Calculated properties

1. I4Li2Mg (P-42m): PET-OMAD-S (machine-learned potential) formation energy -1.25 eV per atom
2. Bi2Hg (Fmmm): DFT-PBE formation energy 0.07 eV per atom
3. MnPd (R-3m): PET-OMat-S (machine-learned potential) (remark: not the ground state) formation energy -0.07 eV per atom
4. Pb2CdCl6 (I4/mmm): DFT-PBE formation energy -0.98 eV per atom
5. CaO6PbRu2 (I-42m): DFT (r2SCAN) formation energy -1.61 eV per atom
6. Eu2SeTe (P4/mmm): DFT-PBEsol formation energy -1.85 eV per atom
7. BaGa4Ti (P6/mmm): DFT (r2SCAN) (remark: doubtful: it includes the strain energy of another functional's geometry) formation energy -0.37 eV per atom
8. Sr2ZrPbO6 (Pmm2): vdW-DF-C09 (remark: doubtful: it includes the strain energy of another functional's geometry) formation energy -2.72 eV per atom
9. CuO4Sn3 (P4mm): DFT (LDA) (remark: doubtful: it includes the strain energy of another functional's geometry) formation energy -1.29 eV per atom
10. AlAs6In7Sb2 (Pm): PET-OMat-S (machine-learned potential) formation energy -0.20 eV per atom
11. In6GaPAs6 (R3m): DFT-PBEsol formation energy -0.19 eV per atom
12. famatinite (Cu3S4Sb): DFT-PBEsol formation energy -0.26 eV per atom; vs measured: formation enthalpy = -248 kJ/mol, or -0.321 eV/atom (powder, 298 K, EMF)